{"compound": "monoclinic Ni3Sn2Sb2", "space_group": "Cm, monoclinic", "method": "DFT (PBEsol)", "cell volume per atom [Å³/atom]": 18}
{"compound": "Pt2Pd2GeSi3", "space_group": "Pm", "method": "PET-OMat-S (machine-learned potential)", "cell volume per atom [Å³/atom]": 16}
{"compound": "trigonal HfSSe", "space_group": "P3m1, trigonal", "system": "(0001) in-plane biaxial strain of +1.5%", "method": "r2SCAN+D3(BJ)", "cell volume per atom [Å³/atom]": 24}
{"compound": "tetragonal NdMn2Si2", "space_group": "I4/mmm, tetragonal", "method": "DFT (PBEsol)", "cell volume per atom [Å³/atom]": 16, "measured": "volume = 16.80 Å³/atom (diffraction)"}
{"compound": "hexagonal Ta2VN3", "space_group": "P-6, hexagonal", "method": "PET-OMAD-S (machine-learned potential)", "cell volume per atom [Å³/atom]": 11}
{"compound": "orthorhombic Hf2SnSiO8", "space_group": "Cmm2, orthorhombic", "method": "MACE-MPA-0 (machine-learned potential)", "cell volume per atom [Å³/atom]": 11}
{"compound": "InGaO3", "space_group": "R-3", "system": "at 16 GPa", "method": "DFT (PBEsol)", "cell volume per atom [Å³/atom]": 10, "measured": "InGaO3 (P63/mmc) at ambient pressure: volume = 11.42 Å³/atom (diffraction)"}
{"compound": "cubic SrBaRu2O6", "space_group": "Fm-3m, cubic", "method": "MACE-MPA-0 (machine-learned potential)", "cell volume per atom [Å³/atom]": 13}